Simulation summary

HSE06@PBE gives monoclinic Sn$_{3}$GeO$_{4}$ [Cm] (at 8 GPa) a calculated smallest direct gap of 2.130 eV.

PBE0 gives Pb6Se5Te [P-6m2] a calculated smallest direct gap of 1.731 eV.

GW (G₀W₀@PBE) gives orthorhombic Li$_{2}$SiO$_{3}$ [Cmc2$_{1}$] a calculated smallest direct gap of 8.531 eV.

GW (G₀W₀@PBE) gives tetragonal TiO$_{2}$ [P4$_{2}$/mnm] (on the lattice of SnO2) a calculated smallest direct gap of 2.655 eV. Measurements on unstrained TiO2 (rutile, P42/mnm) find a smallest direct gap of 3.2 eV.

GFN1-xTB (tight binding) predicts that moissanite-6H (SiC) (started as P63mc) has a calculated smallest direct gap of 2.961 eV. Experimentally, SiC (3C, F-43m) has a smallest direct gap of 6.0 eV (298 K).

GGA-PBE predicts that monoclinic NiAs$_{2}$ [C2/c] (+3% uniaxial strain along [001], other dimensions held) (remark: doubtful: the gap is so narrow that the bands may be crossed or inverted) has a calculated smallest direct gap of 0.264 eV. Measurements on unstrained NiAs2 (β, rammelsbergite, marcasite type, Pnnm) find a band gap of 0.05 eV (ceramic, thermal gap, approximate, from data at 400-500 K, resistivity vs temperature).

GW (G₀W₀@PBE) predicts that trigonal YGaAl$_{2}$N$_{4}$ [P3m1] has a calculated smallest direct gap of 3.464 eV.

PBEsol+SOC gives hexagonal GaAlN$_{2}$ [P-6m2] a calculated smallest direct gap of 2.124 eV.

GW (G₀W₀@PBE) predicts that rhombohedral MgGeN$_{2}$ [R-3m] has a calculated smallest direct gap of 3.864 eV. Experiment gives MgGeN2 (Pna21) a band gap of 4.28 eV (film, optical transmittance).

GGA-PBEsol predicts that monoclinic SnWS$_{5}$ [C2] (+4.5% shear strain between [010] and [100]) (remark: doubtful: the cells may differ in a second way, such as a distortion that only some of them made, so their differences needn't come from the stated change) has a calculated smallest direct gap of 0.620 eV.

GLLB-SC gives 2H-CuAlO$_{2}$ [P6$_{3}$/mmc] a calculated smallest direct gap of 4.269 eV.

B3LYP predicts that rhombohedral LiMnF$_{3}$ [R-3] has a calculated smallest direct gap of 5.802 eV and a largest spin moment on one atom of 4.595 μB.

SCAN gives alpha-CsSnI$_{3}$ [Pm-3m] a calculated smallest direct gap of 0.449 eV.

optB88-vdW predicts that tetragonal BaSr$_{2}$Hf$_{3}$O$_{9}$ [P4/mmm] has a calculated smallest direct gap of 3.954 eV.

GFN1-xTB (tight binding) predicts that cubic Si$_{7}$Ge [P-43m] (+1.2% biaxial strain in the (001) plane) has a calculated smallest direct gap of 0.201 eV.

RPBE gives tetragonal In$_{2}$PAs [P-4m2] (at 4 GPa) a calculated smallest direct gap of 0.274 eV.